Calculated properties

formula & symmetry & system & theory & remark & result & observed \\
\hline
AlRu & - & slab cut parallel to the (110) plane, film thickness ~8 Å & PW91 & - & calculated electronic band gap 0.00 eV & - \\
HfVN$_2$ & P$\bar{6}$m2, No. 187 & (11$\bar{2}$0)-oriented surface, 5.3 Å slab & r2SCAN meta-GGA & - & work function Φ 2.73 eV & - \\
Chevrel-phase lanthanum molybdenum sulfide & - & neutral interstitial La, cell size N$_{atoms}$ = 30 & GGA-PBE & doubtful: the average over energy may be far from the value at the Fermi level itself, and can even change the other way & electronic density of states near the Fermi level (within about 0.4 eV) 0.159 states/eV per atom & - \\
ordered Hf$_{0.25}$Ti$_{0.75}$ & P4/mmm, No. 123 & (110)-oriented surface, 6.4 Å slab & r²SCAN+SOC & doubtful: it includes the strain energy of another functional's geometry & γ$_{surf}$ 1.73 J/m² & - \\
Hg3ZnSe2Te2 & Pm & - & Stillinger-Weber (force field) & - & compression modulus 49 GPa & - \\
fluorite-type Al$_2$Au & - & - & WC & - & electronic density of states near the Fermi level (within about 0.4 eV) 0.297 states/eV per atom & - \\
cubic calcium fluoride & - & O dopant on a F site, substituted fraction x = 1/16 & GGA-PBEsol & - & total magnetic moment per cell 1 Bohr magnetons; highest spin magnetic moment among all atomic sites 0.792 Bohr magnetons & - \\
ferroelectric lithium tantalate & - & - & PET-OMat-S (machine-learned potential) & - & compression modulus 123 GPa & bulk modulus 125.9 GPa (single crystal, 298 K, constant E, Reuss value from measured single-crystal elastic constants) \\
tungsten(VI) oxide & P4/nmm, No. 129 & - & GGA-PBEsol & - & VRH shear modulus G 101.5 GPa; E$_{VRH}$ 257.8 GPa; C11 350.2 GPa; C12 207.4 GPa; C13 94.23 GPa; C33 253.3 GPa & - \\
4H-SiC & P63mc & - & CHGNet 0.3.0 (machine-learned potential) & - & mean atomic volume 10.5 Å³/atom & SiC (R3m): volume 10.36 Å³/atom (diffraction) \\
ordered Sc$_{0.5}$Al$_{0.5}$N & C2/m, No. 12 & - & r2SCAN meta-GGA & - & theoretical density 4.156 g/cm3; average nearest-neighbor distance 2.108 Å; length of lattice vector a 15.78 Å; lattice constant b 3.036 Å; c 5.295 Å; β (conventional cell) 109.2 degrees & - \\
pyrite-type HAlO$_2$ & - & P dopant on an O site, substituted fraction x = 1/16 & HSE06+D3(BJ) & - & calculated largest gap near E$_F$ 2.253 eV; calculated energy separation between the highest filled and lowest empty states 2.200 eV; total magnetic moment per cell 1 Bohr magnetons; highest spin magnetic moment among all atomic sites 0.185 Bohr magnetons & - \\
ordered PbSe$_{0.125}$S$_{0.875}$ & - & atomically thin sheet & revTPSS & - & hole conductivity effective mass (directional harmonic mean) 0.172 m₀ & - \\
ordered In$_{0.8}$Ga$_{0.2}$Sb & Cm, No. 8 & Zn dopant on an In site (site 3 of 4), substituted fraction x = 1/12 & GGA-PBEsol & doubtful & electronic density of states near the Fermi level (within about 0.4 eV) 0.139 states/eV per atom & - \\
ordered Sc$_{0.8}$In$_{0.2}$N & Immm, No. 71 & (010)-oriented surface, 6.8 Å slab & r2SCAN meta-GGA & - & γ$_{surf}$ 1.26 J/m² & - \\
ordered Hf$_{0.5}$Ti$_{0.5}$NbC$_2$ & C2/m, No. 12 & (010)-oriented surface, 4.7 Å slab & GGA-PBEsol & - & electronic density of states near the Fermi level (within about 0.2 eV) 0.571 states/eV per atom & - \\
BAlN$_2$ & P$\bar{4}$m2, No. 115 & Si dopant on an Al site, (001) biaxial strain ε$_∥$ = -1% (ordered-cell indexing), 1 of 8 sublattice sites & r²SCAN+D3(BJ) & doubtful: it includes the strain energy of another functional's geometry & energy of substitution 2.38 eV & - \\
ordered W$_{0.5}$Mo$_{0.5}$SeTe & Pm, No. 6 & - & rev-vdW-DF2 & - & E$_{form}$ -0.37 eV atom⁻¹ & - \\
Cs2SiF6 & Fm-3m & (110) surface, 6.3 Å film & HSE06@PBE & - & ionisation energy 9.69 eV & - \\
elpasolite (dipotassium sodium hexafluoroaluminate) & - & Li dopant on a Na site, substituted fraction x = 1/4 & HSE06@PBE & - & calculated largest gap near E$_F$ 9.665 eV; calculated energy separation between the highest filled and lowest empty states 9.665 eV & - \\
ordered Zr$_{0.5}$Ti$_{0.5}$O$_2$ & P2$_1$/m, No. 11 & - & GGA-PBEsol & - & minimum distance between any two atoms 1.743 Å & - \\
SnSb$_2$Te$_4$ & R$\bar{3}$m, No. 166 & - & DFT-LDA & doubtful: the gap is so narrow that the bands may be crossed or inverted & calculated smallest valence-to-conduction band gap at the same k-point 0.049 eV & - \\
Cu$_2$CdSn & P$\bar{6}$m2, No. 187 & (11$\bar{2}$0)-oriented surface, 4.2 Å slab & GGA-PBE & - & work function Φ 4.18 eV & - \\
ordered Hf$_{0.5}$Zr$_{0.5}$ & P$\bar{6}$m2, No. 187 & (11$\bar{2}$0)-oriented surface, 7.9 Å slab & WC & - & work function Φ 3.21 eV & - \\